- SnSb6Te10 in #166: HSE06+D3(BJ) theoretical E_gap 0.42 eV
- C10H10Cl2CdN6O2 in #2, +2.4% biaxial strain in the (001) plane, other dimensions held: HSE06+D3 theoretical E_gap 3.91 eV
- sodium yttrium oxide (NaYO2) in #141: GW (G0W0 from HSE06) theoretical E_gap 6.93 eV
- Cs5AuO2Te in #123, +1.5% uniaxial strain along [001], other dimensions held: r2SCAN theoretical E_gap 1.35 eV
- Ag4Sn2BiSb in #22: HSE12s theoretical E_gap 0.00 eV
- hexagonal gadolinium(III) oxide in #164, +1.6% biaxial strain in the (11-20) plane: PBE0 (remark: doubtful: the k-points may have missed a band edge, or a crossing of bands) theoretical E_gap 6.27 eV; vs experimental value: unstrained Gd2O3 (Ia-3): band gap 5.4 eV (at an unstated temperature)
- sodium trichloride (NaCl3) in #166: MS1 theoretical E_gap 2.83 eV
- YNiMn in Pmma: TM theoretical E_gap 0.00 eV